{"compound": "orthorhombic CuTe", "system": "+1.5% biaxial strain in the (001) plane", "method": "rVV10", "cell volume per atom [Å³/atom]": 24.0, "expt.": "unstrained CuTe (Pmmn): volume 21.37 Å³/atom (diffraction)"}
{"compound": "monoclinic Ga2Se3S2", "space_group": "Cm, monoclinic", "method": "MACE-MPA-0+D3(BJ) (machine-learned potential)", "highest Γ-point phonon frequency of the simulation cell [1/cm]": 315.9}
{"compound": "hexagonal TaCuGe", "space_group": "P63/mmc, hexagonal", "method": "HSE06 hybrid DFT", "density of states N(E) averaged over approximately EF ± 0.2 eV [states/eV per atom]": 0.527, "single-crystal elastic constant C11 [GPa]": 105.4, "single-crystal elastic constant C12 [GPa]": 290.2, "single-crystal elastic constant C13 [GPa]": 146.3, "single-crystal elastic constant C33 [GPa]": 258.6, "single-crystal elastic constant C44 [GPa]": 93.38}
{"compound": "trigonal ScTiSnN", "space_group": "P-3m1, trigonal", "method": "r2SCAN-L", "formation enthalpy [eV atom⁻¹]": -1.22}
{"compound": "orthorhombic TiAuZnSn", "space_group": "Pmmm, orthorhombic", "method": "DFT (PBEsol)", "bulk modulus [GPa]": 124}
{"compound": "tetragonal ordered NaAl0.5Ga0.5S2", "space_group": "I-4, tetragonal", "method": "MS-PBEl", "theoretical VBM–CBM gap [eV]": 3.82}
{"compound": "hexagonal MgLaZn", "space_group": "P-62m, hexagonal", "method": "PET-OMat-S (machine-learned potential)", "isotropic shear modulus μ (Hill approximation) [GPa]": 14.81, "E_VRH [GPa]": 39.64, "single-crystal elastic constant C11 [GPa]": 54.20, "single-crystal elastic constant C12 [GPa]": 27.45, "single-crystal elastic constant C13 [GPa]": 38.02, "single-crystal elastic constant C33 [GPa]": 56.66}
{"compound": "rhombohedral ordered Sc0.4In0.4Al0.2N", "space_group": "R3m, rhombohedral", "system": "at 4 GPa", "method": "r2SCAN meta-GGA", "cell volume per atom [Å³/atom]": 11.1}
{"compound": "orthorhombic Ag2GeTe3", "space_group": "Cmc21, orthorhombic", "method": "PET-OMat-S (machine-learned potential)", "bulk modulus [GPa]": 39}
{"compound": "tetragonal SrCuSeF", "space_group": "P4/nmm, tetragonal", "system": "+2% uniaxial strain along [110]", "method": "r2SCAN meta-GGA", "cell volume per atom [Å³/atom]": 18.2, "expt.": "unstrained SrCuSeF (P4/nmm): volume 18.25 Å³/atom (diffraction)"}
{"compound": "tetragonal NbAu4", "space_group": "I4/m, tetragonal", "system": "-2.4% uniaxial strain along [001], other dimensions held", "method": "HSE06 hybrid DFT", "theoretical VBM–CBM gap [eV]": 0.00}
{"compound": "Lu2MnNi3Ge4", "space_group": "C222", "method": "DFT (PBEsol)", "isotropic aggregate VP [km/s]": 4.836, "transverse sound velocity vt of the polycrystalline aggregate [km/s]": 2.558, "elastic Debye temperature θD [K]": 343.6}
{"compound": "cubic Na3TeF", "space_group": "Pm-3m, cubic", "method": "MACE-MPA-0 (machine-learned potential)", "minimum optical phonon frequency ω_min at the Γ point (imaginary modes negative) [1/cm]": 114.7}
{"compound": "rhombohedral MoSTe", "space_group": "R3m, rhombohedral", "system": "+1% biaxial strain in the (0001) plane", "method": "PBEsol on HSE06 bands+SOC", "remark": "doubtful", "directionally averaged electron mobility at 300 K [cm²/Vs]": 52.12, "mean electron mobility in the plane of strain at 300 K [cm²/Vs]": 73.70, "out-of-plane electron mobility at 300 K under in-plane strain [cm²/Vs]": 8.965, "hole mobility μh normal to the plane of strain at 300 K [cm²/Vs]": 49.23}
{"compound": "trigonal Ca2SF2", "space_group": "P-3m1, trigonal", "method": "SCAN+rVV10", "cell volume per atom [Å³/atom]": 17.1}
{"compound": "orthorhombic PtSi", "system": "+3% biaxial strain in the (100) plane", "method": "optB86b-vdW", "theoretical VBM–CBM gap [eV]": 0.00, "expt.": "unstrained PtSi (B31, Pnma): band gap 0 eV (a metal, no gap)"}
{"compound": "MgPdNiIn", "space_group": "F-43m", "method": "LAK", "density of states N(E) averaged over approximately EF ± 0.2 eV [states/eV per atom]": 0.512, "mean carrier speed at the Fermi energy [10⁵ m/s]": 6.976}
{"compound": "orthorhombic Y2RuSi", "space_group": "Amm2, orthorhombic", "method": "r2SCAN meta-GGA", "density of states N(E) averaged over approximately EF ± 0.2 eV [states/eV per atom]": 0.543, "mean carrier speed at the Fermi energy [10⁵ m/s]": 3.464}
{"compound": "triclinic VWMo2S6Se2", "space_group": "P1, triclinic", "method": "r2SCAN+D3(BJ)-ATM+SOC", "remark": "doubtful: it includes the strain energy of another functional's geometry", "mixing energy relative to WMoS3Se and VMoS3Se in the Cm structure [meV per atom]": -0.481}
{"compound": "trigonal ordered Ga0.625Sc0.375N", "space_group": "P3m1, trigonal", "method": "r2SCAN meta-GGA", "formation enthalpy [eV atom⁻¹]": -1.06}
{"compound": "hexagonal YRh2Zn3", "space_group": "P6/mmm, hexagonal", "method": "SevenNet-l3i5 (machine-learned potential)", "minimum optical phonon frequency ω_min at the Γ point (imaginary modes negative) [1/cm]": 62.06}
{"compound": "cubic C", "space_group": "Fd-3m, cubic", "method": "PET-OMAD-S (machine-learned potential)", "orientation-averaged phonon thermal conductivity at 300 K [W m⁻¹ K⁻¹]": 2038, "directionally averaged lattice thermal conductivity at 300 K without isotope scattering [W m⁻¹ K⁻¹]": 2744, "expt.": "thermal conductivity 2200 W/(m K) (300 K)"}
{"compound": "tetragonal Ba2Sc2Si2O", "space_group": "I4/mmm, tetragonal", "method": "SevenNet-l3i5 (machine-learned potential)", "remark": "without LO-TO splitting", "highest Γ-point phonon frequency [1/cm]": 324}
{"compound": "cubic La4SeO3", "space_group": "Pm-3m, cubic", "method": "DFT (PBEsol)", "formation enthalpy [eV atom⁻¹]": -2.40}
{"compound": "monoclinic SrCaCdTeO6", "space_group": "Cm, monoclinic", "system": "on the lattice of SrCaMgTeO6", "method": "HSE06 hybrid DFT", "theoretical VBM–CBM gap [eV]": 4.23}
{"compound": "Cd4Pt2InAl", "space_group": "P-6m2", "method": "HSE06 hybrid DFT", "remark": "without LO-TO splitting", "highest Γ-point phonon frequency [1/cm]": 245}
{"compound": "hexagonal SrCu3Si2", "space_group": "P6/mmm, hexagonal", "system": "on the lattice of SrPt3Si2", "method": "r2SCAN meta-GGA", "theoretical VBM–CBM gap [eV]": 0.00}
{"compound": "orthorhombic Sc6Ir3NiPd2", "space_group": "Cmmm, orthorhombic", "method": "PET-OMat-S (machine-learned potential)", "bulk modulus [GPa]": 128}
{"compound": "tetragonal La3ZnIn2", "space_group": "P4/mmm, tetragonal", "system": "+0.75% biaxial strain in the (001) plane", "method": "DFT-LDA", "cell volume per atom [Å³/atom]": 27.2}
{"compound": "monoclinic YIn2GaN4", "space_group": "Pm, monoclinic", "method": "r2SCAN meta-GGA", "minimum optical phonon frequency ω_min at the Γ point (imaginary modes negative) [1/cm]": 85.44}
{"compound": "cubic HfPtSi", "space_group": "F-43m, cubic", "method": "PBE0", "theoretical VBM–CBM gap [eV]": 2.53}
{"compound": "cubic MgZrIrMn", "space_group": "F-43m, cubic", "method": "HISS", "net magnetic moment μ [μB/atom]": 1.00}